{"formula": "YbRe3O12 (ytterbium rhenium oxide)", "sg": "P63/m", "xc": "HSE", "calculated least direct gap [eV]": 4.51}
{"formula": "Mo3Si4 (molybdenum silicide)", "sg": "I4/mmm", "case": "Zn at infinite dilution", "xc": "r²SCAN", "heat of solution of Zn [eV]": 0.62, "heat of solution of Zn at saturation [eV]": 0.62, "change of volume by one atom of Zn [Å³]": 1.3}
{"formula": "wittichenite (BiCu3S3)", "xc": "r2SCAN+rVV10", "formation energy [eV/atom]": -0.3, "experiment": "formation enthalpy = -210 kJ/mol (at 298 K, by electromotive force measurements)"}
{"formula": "Zr6PtSn", "sg": "Pm-3", "case": "(100) surface", "xc": "r²SCAN", "surface energy [J/m2]": 1.7}
{"formula": "ScMnPt2", "sg": "P4/mmm", "case": "(111) surface", "xc": "r²SCAN", "work function [eV]": 4.2}
{"formula": "ZnBe3O4", "sg": "I-42m", "case": "interstitial Na", "xc": "r²SCAN", "remark": "with one Be atom pushed out of its site", "volume that one added Na atom takes up [Å³]": 21.4}
{"formula": "BaMg8Zn15S24 (barium magnesium zinc sulfide)", "sg": "P1", "case": "(010) surface", "xc": "r²SCAN", "surface energy [J/m2]": 0.3}
{"formula": "CuHg2AlS4 (copper mercury aluminum sulfide)", "sg": "I-4", "xc": "r2SCAN+rVV10", "volume [Å³/atom]": 21}